Simulation summary

Mg2Si (space group Fm-3m) / PBEsol / calculated HOMO-LUMO energy gap ΔE_HL 0.113 eV
In2GeTe (space group I-42d) / HSE06 / calculated E_g^dir 0.378 eV
YCo2P2 (space group P4/nmm) / PBEsol / D(E) averaged from about 0.4 eV below to about 0.4 eV above E_F 0.530 states/eV per atom / spin polarisation in the vicinity of the Fermi level 7.95 % / maximum spin magnetic moment on a single atom 0.348 Bohr magnetons
CuZn2Al (space group Pmmn) / r²SCAN / calculated electronic band gap 0.0 eV
MoAl4 (space group Cm), Cu incorporated on the Mo sublattice (10-fold site), 1 in 6 / HSE06 / ΔE_sub 1.9 eV
WP2 (space group Cmc2_1), Rh incorporated on the W sublattice, 1 in 12 / r²SCAN / D(E) averaged from about 0.4 eV below to about 0.4 eV above E_F 0.185 states/eV per atom
TaCrGaC (11-20) (space group P-3m1), 4.5 Å film / PBEsol / electron work function 4.0 eV
MoPd5 (010) (space group Cmmm), 17.4 Å film / PBEsol / D(E) averaged from about 0.2 eV below to about 0.2 eV above E_F 0.945 states/eV per atom
LaMn2Al2C (space group P4/mmm), neutral antisite C on the Al sublattice, 24-atom cell / mBEEF / D(E) averaged from about 0.4 eV below to about 0.4 eV above E_F 0.514 states/eV per atom / spin polarisation in the vicinity of the Fermi level 8.97 % / net spin magnetization integrated over the cell 18.22 Bohr magnetons / maximum spin magnetic moment on a single atom 2.765 Bohr magnetons
RbKCd2As2 (space group P-3m1) / HSE06 / calculated electronic band gap 0.5 eV
CuI (space group P-3m1), Br substituting for I, 1 in 18 / B3LYP / calculated widest DOS gap near the Fermi level E_F 3.320 eV / calculated HOMO-LUMO energy gap ΔE_HL 3.320 eV; vs expt.: undoped CuI (F-43m): band gap 3.12 eV
RuAl2 (space group I4/mmm), Pb substituting for Ru, 4.17% Pb / PBEsol / calculated HOMO-LUMO energy gap ΔE_HL 0.000 eV